Q: What does PBE give for a (10-10)-oriented wurtzite MgTe surface (film 4.0 angstroms in thickness)?
A: The VBM depth below vacuum is 5.81 eV.

Q: What does LAK give for La2ScTl9 [P-3m1, no. 164]?
A: The density of electronic states g(E) within roughly 0.4 eV on either side of the Fermi level is 0.517 states/eV per atom.

Q: What does SevenNet-l3i5 (machine-learned potential) give for a neutral C vacancy in C2As2Te [P-3m1] (35-atom cell, from the pure elements) (remark: doubtful: it includes the strain energy of another functional's geometry)?
A: The defect formation enthalpy ΔH_f is -1.02 eV.

In the lab, Mg0.25Zn0.75O (alloy, wurtzite, P63mc) shows a band gap of 3.8 eV (film, 300 K, optical absorption).
Task: estimate the HSE03 result for a (11-20)-oriented ordered Mg0.25Zn0.75O surface [R-3m, no. 166] (film 7.6 angstroms in thickness) (remark: doubtful: the step to a band edge, which was taken from another method's bands, may not hold here).
Answer: calculated band gap 1.40 eV

Q: What does PBE+D3(BJ) give for a 2D sheet of SrSbSe2F [P4/nmm, no. 129] (1-layer-thick film)?
A: The formation energy from the elements is -1.68 eV atom⁻¹.

Task: estimate the LDA result for a (11-20)-oriented Y2ScAlO6 surface [P-6m2, no. 187] (film 5.3 angstroms in thickness) (remark: doubtful: it includes the strain energy of another functional's geometry).
Answer: E_surf 1.49 J/m2

Experimentally, LaCuO2 (R-3m) has a volume of 18.10 Å³/atom (diffraction).
Q: What does MACE-MPA-0+D3(BJ) (machine-learned potential) give for 3R-LaCuO2?
A: The mean atomic volume is 18.0 Å³ per atom.

Task: estimate the PBEsol result for a neutral Al vacancy (site 2 of 2) in Al2B3N5 [Cm] (30-atom cell).
Answer: cell spin magnetic moment 1.067 Bohr magnetons and highest spin magnetic moment among all atomic sites 0.325 Bohr magnetons

Task: estimate the PBE result for In3Al2AsSb4 [Cm, no. 8].
Answer: a 14.99 Å, unit-cell parameter b 4.489 Å and c-axis lattice parameter 11.07 Å

Q: What does vdW-DF-C09 give for Sn3GeS4Se4 [P3m1, no. 156] (remark: doubtful: it includes the strain energy of another functional's geometry)?
A: The formation energy from the elements is -0.41 eV atom⁻¹.

Task: estimate the MACE-MPA-0+D3(BJ) (machine-learned potential) result for As2SSe2 [Cm].
Answer: mean atomic volume 23.6 Å³ per atom

Q: What does PBEsol give for a neutral missing nitrogen atom (VN) (next to 3 Ge) in ordered Ge1.5Si1.5N4 [R3, no. 146] (28-site supercell)?
A: The average outward breathing displacement of the defect's nearest neighbours is -0.135 Å and the maximum atomic displacement in the host lattice is 0.135 Å.

Task: estimate the PBE result for GaAlSiO5 [Pc, no. 7].
Answer: ρ_calc 3.668 g/cm^3, average nearest-neighbor distance 1.726 Å, a 5.715 Å, unit-cell parameter b 8.004 Å, c-axis lattice parameter 9.915 Å and lattice angle β of the conventional cell 125.1 °

Task: estimate the PBE result for a (001)-oriented AgCuF4 surface [P21/c, no. 14] (film 5.7 angstroms in thickness).
Answer: electron affinity 6.90 eV

Q: What does PBEsol give for lithium at a substitutional site (LiC) in cubic diamond (C) (1/54 substitution)?
A: The cell spin magnetic moment is 1 Bohr magnetons and the highest spin magnetic moment among all atomic sites is 0.112 Bohr magnetons.

When SrB6 (Pm-3m) is measured, the work function is 2.67 eV (thermionic emitter).
Q: What does SCAN give for a (110)-oriented SrB6 surface [Pm-3m, no. 221] (film 14.8 angstroms in thickness)?
A: The vacuum work function is 4.92 eV.

When undoped TiS3 (P21/m) is measured, the band gap is 1.07 eV (optical absorption).
Q: What does r²SCAN give for Sc substituting for Ti in TiS3 [P21/m] (25% Sc)?
A: The calculated largest E_g near the Fermi energy is 0.506 eV and the calculated electronic gap between occupied and empty levels is 0.000 eV.

Q: What does r²SCAN give for a (11-20)-oriented SnSeTe surface [P3m1, no. 156] (film 10.3 angstroms in thickness) (remark: doubtful: it includes the strain energy of another functional's geometry)?
A: The E_surf is 0.28 J/m2.

Task: estimate the PBE result for a chlorine substitutional on oxygen (ClO) (site 1 of 7) in Ba2Ti6O13 [C2/m, no. 12] (7.69% Cl doping) (remark: doubtful).
Answer: density of electronic states g(E) within roughly 0.4 eV on either side of the Fermi level 0.289 states/eV per atom

In experiments on NiBr2 (R-3m), the band gap is 3.4 eV (film, 1 layer, 6 K, constant-current STS).
Q: What does LDA give for a 2D sheet of NiBr2 [R-3m, no. 166] (1-layer-thick film)?
A: The calculated band gap is 0.60 eV.

Q: What does SevenNet-l3i5 (machine-learned potential) give for CuPt-ordered Ga0.5In0.5Sb?
A: The mean atomic volume is 33.3 Å³ per atom.

Q: What does SCAN give for ordered Hf0.75Ti0.25N [I4/mmm, no. 139]?
A: The density of electronic states g(E) within roughly 0.4 eV on either side of the Fermi level is 0.363 states/eV per atom.

Task: estimate the PET-OMat-S (machine-learned potential) result for the (11-20) surface of MgGeN2 [R-3m] (7.4 Å film).
Answer: E_surf 1.97 J/m2

Task: estimate the PBE+U result for a (010)-oriented ordered Hf0.5Ti0.5O2 surface [P21212, no. 18] (film 5.1 angstroms in thickness).
Answer: electron affinity 3.38 eV